Within r2SCAN, BaPbTi2O6 (Imm2) (biaxially strained by -1.5% in the (001) plane) is found to have a computed VBM–CBM gap of 2.6 eV.
A 2D sheet of Mo3Se5S (isotropic in-plane strain of +0.75%) was studied in Stillinger-Weber (force field), where its energy difference ΔE with respect to the unstrained lattice equals 1.425 meV per atom and its mean in-plane 2D stress (positive = tensile) equals 0.963 N/m.
Within r2SCAN, CaZrAg2Pb2 (P-62m) (at a pressure of 6 GPa) is found to have a volume per atom of 22 Å3/atom.
Within PBE, titanium disilicide (Fm-3m) is found to have a volume per atom of 18 Å3/atom. When TiSi2 (Fddd) is measured, the volume is 14.14 Å³/atom (diffraction).
Within CHGNet 0.3.0 (machine-learned potential), CsHfF3 (Pm-3m) is found to have a polycrystalline longitudinal elastic wave velocity v_l of 3.675 km s⁻¹, a transverse acoustic velocity v_T in polycrystalline form of 1.885 km s⁻¹ and a Debye temperature (elastic) of 239.1 K.
Within PBE, ordered Sn1.5Ge0.5C (P3m1) is found to have a volume per atom of 20 Å3/atom.
ordered CsBa1.5Sr1.5 (R3m) was studied in r2SCAN (remark: doubtful: it includes the strain energy of another functional's geometry), where its heat of formation equals 0.2 eV per atom.
L12 Fe3Pt (Pm-3m) (biaxially strained by +2% in the (001) plane) was studied in r2SCAN, where its net magnetization equals 2.3 μB/atom. In experiments on unstrained Fe3Pt (Cu3Au (L1_2) type, ordered, Pm-3m), the saturation moment per atom is 2.2 μB (extrapolated to 0 K, magnetization).
Cd2SSe (P-4m2) (P-4m2 order with 33% unlike pairs) was studied in HSE06, where its computed VBM–CBM gap equals 1.7 eV.
Within PBE, TiMo2Si2C5 (R3m) (+4.5% axial strain along [1-100] at fixed cross-section) is found to have a ⟨d_NN⟩ of 1.967 angstrom, a shortest Ti nearest-neighbour distance of 2.006 angstrom and a first-shell Ti bond distance (max.) of 2.145 angstrom.
PtCoSi (F-43m) was studied in r2SCAN, where its volume per atom equals 14 Å3/atom.
Within PET-OMat-S (machine-learned potential), Ti3Pd4NiSi8 (Pm) is found to have an arithmetic mean of the Voigt and Reuss shear moduli of 40.29 GPa, a Hill Young's modulus E_H of 110.4 GPa, a Poisson's ratio (Voigt–Reuss–Hill average) of 0.370, a polycrystalline longitudinal elastic wave velocity v_l of 5.681 km s⁻¹, a transverse acoustic velocity v_T in polycrystalline form of 2.582 km s⁻¹ and a Debye temperature (elastic) of 354.2 K.
GeC2O6 (C222) was studied in PBE, where its mass per unit volume equals 3.297 g cm⁻³, its ⟨d_NN⟩ equals 1.432 angstrom, its lattice parameter a equals 4.499 angstrom, its lattice parameter b equals 8.308 angstrom, its c-axis lattice parameter equals 5.191 angstrom and its mean C-site bond distance (CN = 4) equals 1.400 angstrom.
Within HSE06@PBE, Li2NbBiO6 (R-3) (biaxially strained by +0.75% in the (0001) plane) is found to have a computed VBM–CBM gap of 2.7 eV.
Cd2MgSe3 (P3m1) (+4.5% axial strain along [1-100] at fixed cross-section) was studied in PBEsol, where its computed VBM–CBM gap equals 0.8 eV.
ordered InP0.5Sb0.5 (R3m) was studied in PBEsol, where its lattice parameter a equals 4.384 angstrom, its c-axis lattice parameter equals 43.06 angstrom, its mass per unit volume equals 5.316 g cm⁻³, its ⟨d_NN⟩ equals 2.638 angstrom, its shortest P nearest-neighbour distance equals 2.537 angstrom and its first-shell P bond distance (max.) equals 2.633 angstrom.
Within PBE, GeTiSe4 (Cmmm) (remark: without LO-TO splitting) is found to have a highest Γ-point phonon frequency of 248 cm-1.
Within PBE, a 2D sheet of molybdic anhydride (isotropic in-plane strain of +0.75%) is found to have an EA of 6.7 eV.
SnZrS2Se2 (P2/m) was studied in rev-vdW-DF2, where its density of electronic states g(E) within roughly 0.2 eV on either side of the Fermi level equals 0.237 states/eV per atom.
LiCo6P4 (P-6m2) was studied in SCAN, where its computed VBM–CBM gap equals 0.0 eV.
CoIr2Si6 (I4/mmm) was studied in PBEsol, where its density of electronic states g(E) within roughly 0.2 eV on either side of the Fermi level equals 0.353 states/eV per atom.
Within PBE, Ru2Co2NiSi10 (R3m) (+1.5% [0001] uniaxial strain) is found to have a density of electronic states g(E) within roughly 0.4 eV on either side of the Fermi level of 0.356 states/eV per atom, an energy difference ΔE with respect to the unstrained lattice of 2.097 meV per atom and a uniaxial stress σ (positive in tension) of 3.272 GPa.
Within MACE-MPA-0 (machine-learned potential), Y2InGaS6 (P-6m2) is found to have a compression modulus of 67 GPa.
Within PBE, Pb2ZrSnO6 (Pmm2) is found to have an electron effective mass of 0.46 m0.